Computed values

| Crystal | Space group | Case | Method | Remark | Result | expt. |
|---|---|---|---|---|---|---|
| ZnMgSe₂ | R3m | - | PBEsol | without LO-TO splitting | highest optical phonon frequency at Γ 294 cm⁻¹ | - |
| ZnHg₃CdSe₅ | Imm2 | - | LDA | doubtful: it includes the strain energy of another functional's geometry | heat of formation -0.34 eV atom⁻¹ | - |
| Sc3SiC | Pm-3m | - | PBEsol | - | Poisson's ratio (Voigt–Reuss–Hill average) 0.184; polycrystalline longitudinal sound velocity 8.327 km/s; polycrystalline transverse sound velocity 5.183 km/s; Debye characteristic temperature from elastic data 663.2 K | - |
| SnCoF₆ | R-3 | - | r2SCAN | - | lattice constant c 13.82 angstrom; ρ 4.540 g/cm³; nearest-neighbor distance averaged over all atoms 1.983 angstrom | c = 13.93 Å (powder, uncertain last digit) |
| PtCoMoTa | Pmmm | - | SCAN+rVV10 | - | volume per atom 14.1 Å^3/atom | - |
| NiCuBa₂O₄ | C2/m | (001) in-plane biaxial strain of -3% | PBEsol | - | volume per atom 14.9 Å^3/atom | - |
| Pt2RhAl | P4/mmm | - | HSE06 | - | electronic DOS in a window of about ±0.2 eV centered on the Fermi energy 0.432 states/eV per atom; average band velocity magnitude at E_F 6.664 10⁵ m/s; Hill-averaged shear modulus G_H 120.1 GPa; polycrystalline Young's modulus (Hill) 310.6 GPa; second-order elastic constant C11 361.6 GPa; second-order elastic constant C12 212.6 GPa | - |
| Pt4Mg3In5 | P-43m | - | r2SCAN+rVV10 | - | heat of formation -0.63 eV atom⁻¹ | - |
| MnB₄ | Pnnm | - | r2SCAN | - | volume per atom 7.2 Å^3/atom | MnB4 (C2/m): volume = 7.33 Å³/atom (diffraction) |
| PtHfZr | P4/nmm | - | MS1 | - | volume per atom 19.3 Å^3/atom | - |
| AlGaInP₃ | Cc | - | LDA | - | calculated bandgap energy 1.50 eV | - |
| Sn₃P₄ | P-43m | - | AK13 | - | directional harmonic mean hole mass ⟨1/m_h*⟩⁻¹ 0.405 m₀ | - |
| Nb₂TiCN₂ | Amm2 | - | r2SCAN | - | heat of formation -1.02 eV atom⁻¹ | - |
| W5Mo | P4/mmm | - | PBEsol | - | volume per atom 15.6 Å^3/atom | - |
| Y₄O | Pm-3m | fixed La₄O cell | PBEsol | - | orientationally averaged unscreened plasma frequency 3.417 eV; bulk resistivity × MFP, directional mean 12.05 10⁻¹⁶ Ω m² | - |
| B1 PbS | - | (111) in-plane biaxial strain of +2%, no out-of-plane cell relaxation | WC | - | calculated bandgap energy 0.30 eV | unstrained PbS (Fm-3m): band gap = 0.42 eV (300 K) |
| PbHf₂GeO₈ | Cmmm | - | PET-MAD-S 1.6 (machine-learned potential) | without LO-TO splitting | highest optical phonon frequency at Γ 779 cm⁻¹ | - |
| Co₆MoTi | P4/mmm | fixed TiMoRu₆ cell | PBEsol+DMFT | - | largest long-lived d-shell local moment in the paramagnetic state 0.631 μ_B; highest instantaneous on-site magnetic moment of the d electrons 1.821 μ_B; ratio of the quasiparticle effective mass to the band mass 2.020 | - |
| Al₃GaInAs₅ | Imm2 | - | SOGGA | doubtful: it includes the strain energy of another functional's geometry | heat of formation -0.28 eV atom⁻¹ | - |
| SnGe₂ | I4₁/amd | - | r2SCAN+SOC | - | electronic DOS in a window of about ±0.2 eV centered on the Fermi energy 0.044 states/eV per atom | - |
| TaTiMo10 | C2/m | - | EAM (force field) | - | polycrystalline transverse sound velocity 3.280 km/s; Debye characteristic temperature from elastic data 433.9 K | - |
| Ti₂Nb₂CN | Pm | fixed Hf₂Ti₂CN cell | PBEsol | - | λ 0.426; electron mean free path at 300 K 3.783 nm | - |
| Ga₂MnS₄ | I-4 | (001) in-plane biaxial strain of +3% | SevenNet-0 (machine-learned potential) | without LO-TO splitting | highest optical phonon frequency at Γ 314 cm⁻¹ | - |
| cubic Rb₂GeF₆ | Fm-3m | - | PBEsol | - | electron effective mass 0.66 m₀ | - |
| Al₄GaInP₂As₄ | Cm | (100) in-plane biaxial strain of +3% | GFN1-xTB (tight binding) | - | energy relative to the unstrained structure 13.74 meV per atom; average in-plane normal stress (+ tensile, − compressive) 3.264 GPa | - |
| Cr3Si-type RhNb₃ | - | - | LDA | - | electronic DOS in a window of about ±0.4 eV centered on the Fermi energy 0.912 states/eV per atom | - |
| SrBaF₂Br₂ | P4mm | - | PET-MAD-S 1.6 (machine-learned potential) | - | Tr(κ_L)/3 at 300 K 1.691 W/m·K; phonon thermal conductivity κ_ph in the plane normal to c at 300 K 2.015 W/m·K; κ_L along the c axis at 300 K 1.044 W/m·K; direction-averaged lattice contribution to the thermal conductivity at 300 K with every element isotopically pure 1.698 W/m·K | - |
| ZnCdMgS₃ | R3m | - | r2SCAN | - | calculated bandgap energy 2.29 eV | - |
| Sn₂HfO₆ | P-31m | uniaxial strain ∥ [0001]: +1.2% | r2SCAN | - | energy relative to the unstrained structure 0.889 meV per atom; uniaxial stress (tension positive) 1.979 GPa | - |
| Zn₂RhCa | R3m | - | PBEsol+DMFT | - | largest long-lived d-shell local moment in the paramagnetic state 0.025 μ_B; highest instantaneous on-site magnetic moment of the d electrons 0.924 μ_B; ratio of the quasiparticle effective mass to the band mass 1.030 | - |
| Sr2GeSe3 | P-3m1 | - | PBEsol | - | calculated bandgap energy 1.42 eV | - |
| SnSi₄C₅ | I-4m2 | - | PBEsol | - | B_0 201 GPa | - |